Simulation summary

hexagonal HfNbN2 [P-6m2]; SevenNet-l3i5 (machine-learned potential); volume: 11.4 Å³ per atom
monoclinic HfTiW2N4O4 [Cm]; PBEsol; volume: 13.1 Å³ per atom
cubic RbTl2Bi [Fm-3m], +1.6% (001) biaxial strain; PBE; volume: 36.0 Å³ per atom
tetragonal CuScO2 [P4/mmm], 12 GPa; PBE; volume: 10.0 Å³ per atom [measured: CuScO2 (P63/mmc) at ambient pressure: volume 12.78 Å³/atom (200 K, diffraction)]
B2 NiTi; PBEsol; volume: 13.1 Å³ per atom [measured: NiTi (P21/m): volume 13.73 Å³/atom (diffraction)]
Ti3MoAl8 [Imm2], +1.5% biaxial strain in the (001) plane; PBEsol; volume: 15.6 Å³ per atom
tetragonal CoPtAl2 [P4/mmm]; PBE; volume: 13.2 Å³ per atom
CdIn2 [Fm-3m]; BLYP+SOC; volume: 32.4 Å³ per atom
trigonal GaAl2N2As [P3m1]; PET-OMat-S (machine-learned potential); volume: 14.1 Å³ per atom
tetragonal MnFe2Ni2 [P4/mmm], uniaxial strain ε = -2.25% along [001]; PBE (remark: doubtful); volume: 11.4 Å³ per atom
orthorhombic SnSi5 [Imm2], 2 GPa; LDA; volume: 21.4 Å³ per atom
rhombohedral Li6SbBi [R-3m]; r2SCAN; volume: 18.0 Å³ per atom
Fe2B [I4/mcm], no spin; LDA; volume: 8.1 Å³ per atom [measured: Fe2B (I4/mcm): volume 9.24 Å³/atom (diffraction)]
Ti5Al2C3 MAX phase, uniaxial strain ε = +1% along [0001]; PET-MAD-S 1.6 (machine-learned potential); volume: 13.3 Å³ per atom
PbSi4C5 [R3m], +1.2% biaxial strain in the (0001) plane; PET-MAD-S 1.6 (machine-learned potential); volume: 12.1 Å³ per atom
rhombohedral Li2Cl3 [R-3c]; SevenNet-l3i5 (machine-learned potential) (remark: doubtful: it relaxed to a cell whose proportions differ from the given one's by over 8%); volume: 20.4 Å³ per atom